Computed values

Crystal  Space group  Theory  Remark  Result  lab value
MnTiO3  R3c  PBE+U  -  high-frequency dielectric constant 5.88; min ω_opt(Γ) 150 cm-1; maximum phonon frequency ω_max at Γ (with NAC) 749 cm-1  -
RhMn2Ge  #216  DFT (r2SCAN)  -  theoretical band-gap energy 0.00 eV  -
magnesium pyrosulfate (MgS2O7)  #8  hybrid DFT (HSE06)  -  theoretical minimum direct band gap 7.31 eV; calculated density 2.01 g/cm³  -
La7Ni2B4C7  I4/mmm  DFT (r2SCAN)  -  calculated density 6.16 g/cm³; atomisation energy per atom 6.13 eV atom⁻¹; DOS at E_F 0.29 per eV per atom  -
CrHfC  #129  DFT (r2SCAN)  -  elastic shear modulus 146 GPa; E 337 GPa  -
Sn4SrK2  #63  DFT (PBE)  -  heat of formation -0.28 eV atom⁻¹  -
VTiF6  #146  r2SCAN+U  -  V/N 13.7 Å³/atom  -
ScNi2Al  Fm-3m  DFT (r2SCAN)  -  heat of formation -0.62 eV atom⁻¹  -
AlCuPt  #62  DFT (r2SCAN)  -  K_0 183 GPa  -
BeNi3Mg2  #194  DFT (r2SCAN)  -  calculated density 5.26 g/cm³; energy relative to the most stable decomposition products 31 meV/atom; atomisation energy per atom 3.75 eV atom⁻¹; DOS at E_F 0.51 per eV per atom  -
Cs2GaF5  P4/mmm  hybrid DFT (HSE06)  -  theoretical band-gap energy 7.61 eV  -
BeCsF3  #36  an optimally tuned hybrid with spin-orbit coupling  -  theoretical band-gap energy 12.29 eV  -
AlFeO2F2  #109  r2SCAN+rVV10  -  magnetic moment 0.00 μ_B/atom  -
germanium phosphide (GeP)  #107  r2SCAN+D4  -  magnetic moment 0.00 μ_B/atom  -
NiCuSO5  #15  a learned potential, which relaxed it where DFT didn't  -  equilibrium volume predicted by a machine-learned interatomic potential 10.68 Å³/atom; energy of formation from structural optimisation using only a machine-learning force field -1.297 eV atom⁻¹; energy above hull after MLIP-only relaxation 56 meV/atom  -
Fe2NdLaO6  #26  r2SCAN+U  4f moments left out  magnetic moment 0.00 μ_B/atom  -
TiCa2F6  #164  DFT (r2SCAN)  -  heat of formation -3.89 eV atom⁻¹  -
Zn3MgTe4  #215  DFT (r2SCAN)  -  theoretical band-gap energy 1.88 eV  Zn3MgTe4 (alloy, F-43m): band gap = 2.4 eV (UV-vis-NIR transmittance)
thallium hexachlorostannate (Tl2SnCl6)  #225  HSEsol  -  V/N 27.0 Å³/atom  volume = 27.53 Å³/atom (diffraction)
Sn2AlCa2Li  #26  DFT (PBE)  -  magnetic moment 0.00 μ_B/atom  -
B32 GaLi  -  DFT (PBE)  -  heat of formation -0.33 eV atom⁻¹  formation enthalpy = -69 kJ/mol (by direct reaction calorimetry)
PbHgF4  Fddd  optB86b-vdW  -  theoretical band-gap energy 2.62 eV  -
BiAgCs2  #63  r2SCAN+rVV10  -  heat of formation -0.43 eV atom⁻¹  -
MnNiLi2O4  #74  DFT (r2SCAN)  -  maximum local moment m_max 2.49 Bohr magnetons; saturation magnetization 0.17 T; energetic preference for ferromagnetism over the lowest-lying alternative ordering -43 meV per magnetic atom  -
silver iodate (AgIO3)  #14  DFT (r2SCAN)  -  heat of formation -0.31 eV atom⁻¹  AgIO3 (Pca21): formation enthalpy = -41.7 kcal/mol (298 K)
SnNiCa  #129  DFT (r2SCAN)  -  magnetic moment 0.00 μ_B/atom  -
BeLi2Cl4  #121  HSEsol  -  V/N 22.6 Å³/atom  -
Ru2SiB2  #139  DFT (r2SCAN)  -  calculated density 8.10 g/cm³; atomisation energy per atom 6.39 eV atom⁻¹; DOS at E_F 0.173 per eV per atom  -
NaMnCrCl6  P-31c  DFT (PBE)  -  heat of formation -1.23 eV atom⁻¹  -
MgCuF4  #109  DFT (r2SCAN)  -  magnetic moment 0.00 μ_B/atom  -
Zn2Cu2Y3P5  #160  DFT (r2SCAN)  -  magnetic moment 0.00 μ_B/atom  -
OsNbTa  #107  DFT (r2SCAN)  -  K_0 260 GPa  -